1. half-Heusler LiMgP: DFT-r2SCAN mean atomic volume 17.9 Å³ per atom
2. rhombohedral Ca2Rh3Ir in No. 166: r²SCAN+rVV10 mean atomic volume 17.4 Å³ per atom
3. monoclinic H2OF3 in No. 3: r²SCAN+rVV10 mean atomic volume 11.1 Å³ per atom
4. hexagonal dilithium peroxide in No. 194: optB86b-vdW mean atomic volume 8.1 Å³ per atom [experiment: volume 8.47 Å³/atom (diffraction)]
5. tetragonal KIr2P2 in No. 139: DFT-PBEsol mean atomic volume 19.8 Å³ per atom
6. orthorhombic K4ZrTe3Se in No. 62: r²SCAN+rVV10 mean atomic volume 39.9 Å³ per atom
7. Ba2Pt2Si in Immm: DFT-r2SCAN mean atomic volume 25.5 Å³ per atom
8. Hf3Ta4Pd in P4/mmm: DFT-r2SCAN mean atomic volume 18.9 Å³ per atom
9. rhombohedral PaP2S6 in No. 148: DFT-r2SCAN mean atomic volume 24.2 Å³ per atom
10. orthorhombic lutetium monogermanide (LuGe) in No. 63: DFT-r2SCAN mean atomic volume 20.9 Å³ per atom
11. rock-salt RbH in Fm-3m: r²SCAN+rVV10 mean atomic volume 26.3 Å³ per atom [experiment: volume 27.35 Å³/atom (298 K, diffraction)]
12. hübnerite (manganese tungsten oxide): DFT-r2SCAN mean atomic volume 11.4 Å³ per atom [experiment: volume 11.53 Å³/atom (diffraction)]
13. K16ZrPb12O4 in P-43n: r²SCAN+rVV10 mean atomic volume 33.3 Å³ per atom
14. defect chalcopyrite cadmium indium telluride: DFT-r2SCAN mean atomic volume 36.4 Å³ per atom [experiment: volume 34.10 Å³/atom (diffraction)]
15. BaSmCuS3 in Cmcm: DFT-HSE06 mean atomic volume 24.0 Å³ per atom
16. cubic ScTiRhPd in No. 216: DFT-PBEsol mean atomic volume 15.8 Å³ per atom
17. alpha-ZrNCl in Pmmn: vdW-DF-cx mean atomic volume 20.1 Å³ per atom [experiment: ZrNCl (R-3m): volume 17.29 Å³/atom (diffraction)]
18. rhombohedral scandium oxide hydroxide (ScO(OH)) in No. 160: r²SCAN+rVV10 mean atomic volume 10.4 Å³ per atom
19. tetragonal LiCeNSe in No. 129: r²SCAN+D4 mean atomic volume 17.6 Å³ per atom
20. cubic rubidium perchlorate (RbClO4) in No. 216: DFT-HSE06 mean atomic volume 19.4 Å³ per atom [experiment: volume 18.65 Å³/atom (diffraction)]
21. rhombohedral GaBH4 in No. 160: DFT-r2SCAN mean atomic volume 10.7 Å³ per atom
22. Zr4InC2S in P-6m2: DFT-r2SCAN mean atomic volume 17.0 Å³ per atom
23. monoclinic Ti2NH in No. 11: DFT-PBEsol mean atomic volume 9.4 Å³ per atom
24. hexagonal cupric selenide (CuSe) in No. 187: r²SCAN+rVV10 mean atomic volume 19.6 Å³ per atom [experiment: CuSe (P63/mmc): volume 19.31 Å³/atom (diffraction)]